* CsCu2VTe4 in C2, temperature: 300: r2SCAN+rVV10 r2SCAN BTE lattice thermal conductivity along c at 300 K 0.64 W/m·K
* Y2Pt2O7 in Fd-3m, temperature: 300: r2SCAN meta-GGA r2SCAN BTE lattice thermal conductivity along c at 300 K 20.52 W/m·K
* YAlO3 perovskite, temperature: 300, grain: 20: r2SCAN meta-GGA r2SCAN BTE lattice thermal conductivity along c at 300 K 12.53 W/m·K [expt.: thermal conductivity = 11 W/(m K) (orthorhombic, single crystal, 300 K, undoped)]
* TlBiHf2(BO3)4 in R-3, temperature: 300: r2SCAN meta-GGA r2SCAN BTE lattice thermal conductivity along c at 300 K 0.64 W/m·K
* B3 AlAs, temperature: 300: r2SCAN+rVV10 r2SCAN BTE lattice thermal conductivity along c at 300 K 100.45 W/m·K [expt.: thermal conductivity = 84 W/(m K) (sphalerite, 300 K)]
* SnO2 in C2/m, temperature: 300: r2SCAN meta-GGA r2SCAN BTE lattice thermal conductivity along c at 300 K 19.02 W/m·K [expt.: SnO2 (P42/mnm): thermal conductivity = 98 W/(m K) (along c, 300 K)]
* LaTa7O19 in P1, temperature: 300: r2SCAN meta-GGA r2SCAN BTE lattice thermal conductivity along c at 300 K 2.44 W/m·K
* Cs2ZnSnS4 in C2/c, temperature: 300: r2SCAN+rVV10 r2SCAN BTE lattice thermal conductivity along c at 300 K 0.48 W/m·K
* AgZn2GaTe4 in I-42m, temperature: 300: r2SCAN meta-GGA r2SCAN BTE lattice thermal conductivity along c at 300 K 4.31 W/m·K
* Be2GeSiN4 in P-4m2, temperature: 300: r2SCAN meta-GGA r2SCAN BTE lattice thermal conductivity along c at 300 K 52.67 W/m·K
* Al2PN in I-42d, temperature: 300, grain: 20: r2SCAN meta-GGA r2SCAN BTE lattice thermal conductivity along c at 300 K 66.84 W/m·K
* LiMg2AlS4 in I-42m, temperature: 300: r2SCAN meta-GGA r2SCAN BTE lattice thermal conductivity along c at 300 K 21.09 W/m·K
* pyrite-type RuSe2, temperature: 300: r2SCAN meta-GGA r2SCAN BTE lattice thermal conductivity along c at 300 K 22.27 W/m·K, lattice thermal conductivity enhancement on isotopic purification at 300 K (r2SCAN) 20.8 %
* Ta2Fe4GaAl in P4/mmm, temperature: 300: r2SCAN meta-GGA r2SCAN BTE lattice thermal conductivity along c at 300 K 24.20 W/m·K
* Al2Si2O7 in C2/c, temperature: 300: r2SCAN meta-GGA r2SCAN BTE lattice thermal conductivity along c at 300 K 23.41 W/m·K
* NaLi2BaYCd2Sb4 in P21/m, temperature: 300: r2SCAN meta-GGA r2SCAN BTE lattice thermal conductivity along c at 300 K 0.81 W/m·K
* NaAgZn4Sc2O8 in R-3m, temperature: 300: r2SCAN meta-GGA r2SCAN BTE lattice thermal conductivity along c at 300 K 3.76 W/m·K
* KZnP in P63/mmc, temperature: 300: r2SCAN+rVV10 r2SCAN BTE lattice thermal conductivity along c at 300 K 3.01 W/m·K
* BaSr2Nb4O8Te in P21/m, temperature: 300: r2SCAN meta-GGA r2SCAN BTE lattice thermal conductivity along c at 300 K 1.43 W/m·K
* MgZn2S3 in I-4m2, temperature: 300: r2SCAN+rVV10 r2SCAN BTE lattice thermal conductivity along c at 300 K 12.90 W/m·K
* rutile HfO2 in P42/mnm, temperature: 300, grain: 20: r2SCAN meta-GGA r2SCAN BTE lattice thermal conductivity along c at 300 K 34.42 W/m·K [expt.: HfO2 (phase not stated): thermal conductivity = 1.1 W/(m K) (298 K)]
* PdPtS2 in Pmna, temperature: 300: r2SCAN meta-GGA r2SCAN BTE lattice thermal conductivity along c at 300 K 43.05 W/m·K
* Rb2PtC2 in P4122, temperature: 300: r2SCAN meta-GGA r2SCAN BTE lattice thermal conductivity along c at 300 K 0.74 W/m·K
* Cs5RbIn2Bi2As2 in C2/m, temperature: 300: r2SCAN+rVV10 r2SCAN BTE lattice thermal conductivity along c at 300 K 0.25 W/m·K
* NaAuO2 in C2/m, temperature: 300: r2SCAN meta-GGA r2SCAN BTE lattice thermal conductivity along c at 300 K 5.29 W/m·K
* orthorhombic BaGeO3, temperature: 300: r2SCAN meta-GGA r2SCAN BTE lattice thermal conductivity along c at 300 K 1.08 W/m·K
* AgGaTe2 in I-42d, temperature: 300: r2SCAN meta-GGA r2SCAN BTE lattice thermal conductivity along c at 300 K 1.72 W/m·K [expt.: thermal conductivity = 1 W/(m K) (chalcopyrite, 300 K)]
* Ge2As3P in Pmm2, temperature: 300: r2SCAN+rVV10 r2SCAN BTE lattice thermal conductivity along c at 300 K 3.13 W/m·K
* Li2Si3O7 in Cmc21, temperature: 300: r2SCAN meta-GGA r2SCAN BTE lattice thermal conductivity along c at 300 K 4.53 W/m·K
* Li4Cu2TaVS8 in P-4m2, temperature: 300: r2SCAN meta-GGA r2SCAN BTE lattice thermal conductivity along c at 300 K 7.68 W/m·K
* AlAsO4 in Cmmm, temperature: 300, grain: 20: r2SCAN meta-GGA r2SCAN BTE lattice thermal conductivity along c at 300 K 68.36 W/m·K
* Cs6Rb2HfSnO8 in P21, temperature: 300: r2SCAN meta-GGA r2SCAN BTE lattice thermal conductivity along c at 300 K 0.57 W/m·K